Calculated properties

GaSc2N3 (C2/m) | r²SCAN+D3(BJ)-ATM | mean atomic volume 10.7 Å3/atom
Al3In2N2Sb3 (R3m) | DFT-PBEsol | E_f 0.13 eV per atom
ZnSr2O3 (Imm2) | DFT-r2SCAN | mean κ_lat (T = 300 K) 4.963 W/m·K | orientation-averaged phonon thermal conductivity at 300 K for isotopically pure material 4.988 W/m·K
Y6MoO12 (R-3), -1.5% uniaxial strain along [11-20] | HSEsol | calculated Eg 3.59 eV
Fe2SrPAs (I4mm) | HISS+SOC | calculated Eg 0.00 eV
AlIn3N4 (R-3m) | DFT-PBEsol | lowest optical phonon frequency at Γ (imaginary shown as negative) 90.51 cm⁻¹ | mean κ_lat (T = 300 K) 5.905 W/m·K | basal-plane (⊥ c) lattice thermal conductivity at T = 300 K 6.203 W/m·K | c-axis phonon thermal conductivity κph at T = 300 K 5.309 W/m·K | orientation-averaged phonon thermal conductivity at 300 K for isotopically pure material 5.908 W/m·K
Cu3Rh2Pt (P3m1), on the lattice of Ru3Rh2Pt | LDA+SOC | magnetic moment per atom 0.01 μB per atom
NbTaN (P31m) | DFT-PBEsol | E_f -1.07 eV per atom
LiSi (P3m1) | rev-vdW-DF2 | E_f -0.10 eV per atom; vs observed: LiSi (I41/a): formation enthalpy = -36.61 kJ/mol (powder, 298 K)
MgCuCaSi2 (I-4m2) | TPSS | calculated Eg 0.00 eV
Al2Cu3Ag (Cmmm) | EAM (force field) (remark: doubtful: it relaxed to a cell whose proportions differ from the given one's by over 8%) | mean atomic volume 14.7 Å3/atom
ScPtZn (P-62m) | DFT-r2SCAN | E_f -0.99 eV per atom
Ga2Mo5Hf (P-4m2) | DFT-r2SCAN | lowest optical phonon frequency at Γ (imaginary shown as negative) 101.4 cm⁻¹
Cs2GeP2 (Ibam), -3.6% biaxial strain in the (100) plane | DFT-HSE06 | d_max from Ge to its first coordination shell 2.339 Å | strain perpendicular to the (100) plane 3.374 %
SrBa3Si8 (R32) | DFT-HSE06 (remark: doubtful: it includes the strain energy of another functional's geometry) | mixing energy relative to BaSi2 and SrSi2 in the P4332 structure 1.245 meV/atom
NiSe2 (P-3m1), under biaxial strain of +2.4% in the (0001) plane | rVV10 (remark: without LO-TO splitting) | ω_max(Γ) 234 cm⁻¹
LiY2AuO2Te2 (P-4m2) | DFT-PBEsol | mean atomic volume 19.2 Å3/atom
VZr2HfN4 (Pmmm), using the HfZr2TiN4 cell parameters | DFT-r2SCAN | density of states within about 0.2 eV of the Fermi energy 0.260 states/eV per atom | DOS spin polarization near EF -5.32 % | largest on-site spin moment 2.071 μ_B
GaCaBa2O (P4/mmm) | DFT-PBEsol | density of states within about 0.4 eV of the Fermi energy 0.517 states/eV per atom | Γ-point frequency of the computational cell's topmost phonon branch 408.7 cm⁻¹
In3B2As5 (Imm2) | DFT-PBEsol | Γ-point frequency of the computational cell's topmost phonon branch 591.7 cm⁻¹
Pt4MoW (P4/mmm), +2.4% [001] uniaxial strain | DFT-PBEsol | lowest optical phonon frequency at Γ (imaginary shown as negative) 41.46 cm⁻¹
Ru2ZrHfSb2 (P-4m2), -1.2% [110] uniaxial strain | DFT-r2SCAN | a 4.436 Å | lattice parameter c 6.326 Å | density 9.546 g/cm^3 | nearest-neighbor distance averaged over all atoms 2.721 Å | shortest Hf–X distance (X in the first shell) 2.717 Å | d_max from Hf to its first coordination shell 2.717 Å
Al2GaInSb3As (Cm) | DFT-HSE06 | calculated Eg 1.19 eV
orthorhombic tridymite (SiO2) (C2221), uniaxial ε_[100] = +1.6%, ε⊥ = 0 | SCAN+rVV10 | elastic strain energy 0.581 meV/atom | uniaxial stress σ (positive in tension) 1.044 GPa
AuNi (P4/nmm), at p = 8 GPa | DFT-HSE06 (remark: doubtful: the cell isn't fully relaxed) | density of states within about 0.2 eV of the Fermi energy 0.342 states/eV per atom | DOS spin polarization near EF -39.12 % | largest on-site spin moment 0.985 μ_B
TiRhAs (F-43m) | DFT (LDA) | calculated Eg 0.81 eV
Pd2LaMg2 (I4/mmm) | PET-OMat-S (machine-learned potential) (remark: without LO-TO splitting) | ω_max(Γ) 302 cm⁻¹
AuLaSrSTe2 (Cmcm) | DFT-PBEsol | transverse sound velocity vt of the polycrystalline aggregate 1.984 km/s | Debye temperature from elastic wave velocities 216.6 K
In3Ga5Se5S3 (P3m1) | r²SCAN+D3(BJ) | calculated Eg 1.27 eV
hexagonal close-packed Zr | rev-vdW-DF2 | mean atomic volume 22.9 Å3/atom; vs observed: volume = 23.28 Å³/atom (diffraction)
HfBa2S2Se2 (I4/mmm) | rVV10+SOC | E_f -2.00 eV per atom
SnCoMn2 (F-43m), under biaxial strain of +1% in the (111) plane | DFT-HSE06 | calculated Eg 0.00 eV